Calculated properties

cadmium zinc oxide (CdZnO₂) (space group R3m) / r2SCAN / lattice constant a 3.362 Å / lattice constant c 34.04 Å / density 6.272 g/cm³ / mean distance to the nearest neighbour 2.036 Å
low-temperature Na₂Ti₃Cl₈ / r2SCAN / lattice constant a 6.891 Å / lattice constant c 20.31 Å / density 2.822 g/cm³ / mean distance to the nearest neighbour 2.516 Å [observed: a = 6.991, c = 20.311 Å (diffraction)]
AgIn (space group Pm), -1.6% biaxial strain in the (001) plane / r2SCAN / lattice constant a 5.387 Å / lattice constant b 4.621 Å / lattice constant c 8.541 Å / density 8.923 g/cm³ / mean distance to the nearest neighbour 2.862 Å / shortest distance from In to its first shell of neighbours 2.846 Å
TaMo2N3 (space group P-3m1), at 6 GPa / r2SCAN / lattice constant a 3.104 Å / lattice constant c 7.331 Å / density 11.26 g/cm³ / mean distance to the nearest neighbour 2.159 Å / shortest distance from N to its first shell of neighbours 2.141 Å / longest distance from N to its first shell of neighbours 2.206 Å
Er4Fe5Co3 (space group P-6m2) / PBE / lattice constant a 5.130 Å / lattice constant c 8.187 Å
In₂SeS (space group Pm), uniaxial [100] strain of -1% / PBE+D3(BJ) / lattice constant a 6.778 Å / lattice constant b 3.973 Å / lattice constant c 8.549 Å / density 5.115 g/cm³ / mean distance to the nearest neighbour 2.565 Å / shortest distance from Se to its first shell of neighbours 2.647 Å
KLiO₈I₂ (space group R3̄m) / PBEsol / lattice constant a 5.811 Å / lattice constant c 19.67 Å / density 3.706 g/cm³ / mean distance to the nearest neighbour 1.904 Å / shortest distance from Li to its first shell of neighbours 2.353 Å / longest distance from Li to its first shell of neighbours 2.353 Å
WMoS₃Se (space group Cm) / PBE+D3(BJ) / lattice constant a 24.43 Å / lattice constant b 3.186 Å / lattice constant c 5.519 Å / density 7.054 g/cm³ / mean distance to the nearest neighbour 2.423 Å / β of the conventional cell 94.31 °
vanadium platinum selenide (VPtSe₄) (space group C2/m), biaxially strained by -1.2% in the (100) plane / PBE+D3(BJ) / lattice constant a 12.49 Å / lattice constant b 3.513 Å / lattice constant c 6.221 Å / density 7.862 g/cm³ / mean distance to the nearest neighbour 2.501 Å / shortest distance from Pt to its first shell of neighbours 2.514 Å
ZrSi₃O₈ (space group R3m), under 1.5 GPa pressure / PBE / lattice constant a 5.440 Å / lattice constant c 28.03 Å / density 2.104 g/cm³ / mean distance to the nearest neighbour 1.642 Å
ScGe2SbTe5 (space group P3m1), at 2 GPa / rev-vdW-DF2 / lattice constant a 4.158 Å / lattice constant c 16.80 Å / density 6.272 g/cm³ / mean distance to the nearest neighbour 2.900 Å / shortest distance from Sb to its first shell of neighbours 2.949 Å / longest distance from Sb to its first shell of neighbours 3.231 Å
Mo3Fe3AlGe (space group Pm), +1.6% biaxial strain in the (010) plane / PBE / lattice constant a 5.450 Å / lattice constant b 4.360 Å / lattice constant c 5.503 Å / density 8.090 g/cm³ / mean distance to the nearest neighbour 2.606 Å / shortest distance from Fe to its first shell of neighbours 2.548 Å